First-principles data

formula  symmetry  measured  theory  remark  bulk elastic modulus [GPa]
cubic SiPb  F4̄3m, no. 216  -  GGA-PBEsol  -  47
monoclinic PbSi₂N₄  Pm, no. 6  -  GFN1-xTB (tight binding)  -  123
anatase-type ZrO₂  -  ZrO2 (P21/c): bulk modulus 187 GPa (single crystal, average of single-crystal elastic constants from Brillouin scattering)  GGA-PBEsol  -  183
hexagonal TiNb₃N₄  P6̄m2, no. 187  -  PET-OMat-S (machine-learned potential)  -  298
orthorhombic Mg₃GeO₄  Cmmm, no. 65  -  MACE-MPA-0 (machine-learned potential)  -  143
glaserite-type NaK₃Se₂O₈  -  -  r²SCAN  -  34
CsKCdSe2  P-4m2  -  LDA  -  30
orthorhombic IrWO₄  Cmmm, no. 65  -  PET-OMat-S (machine-learned potential)  doubtful: it relaxed to a cell whose proportions differ from the given one's by over 8%  244
zincblende AlP  -  bulk modulus 95 GPa  GGA-PBE  -  82
PbSi7  Pm  -  GFN1-xTB (tight binding)  -  65
MgCd2HgSe4  Pmm2  -  GGA-PBE  -  44
trigonal Hf₂ZrBa₃O₉  P3̄m1, no. 164  -  GGA-PBE  -  153
cubic AlOsBa₂O₆  Fm3̄m, no. 225  -  r²SCAN  not the ground state  180
tetragonal MgCl₂  P4̄m2, no. 115  -  r²SCAN+D4  -  15
hexagonal ZnCdK₂P₂  P6̄m2, no. 187  -  PET-MAD-S 1.6 (machine-learned potential)  -  39
tetragonal Co₆W  I4/mmm, no. 139  -  PET-OMat-S (machine-learned potential)  -  208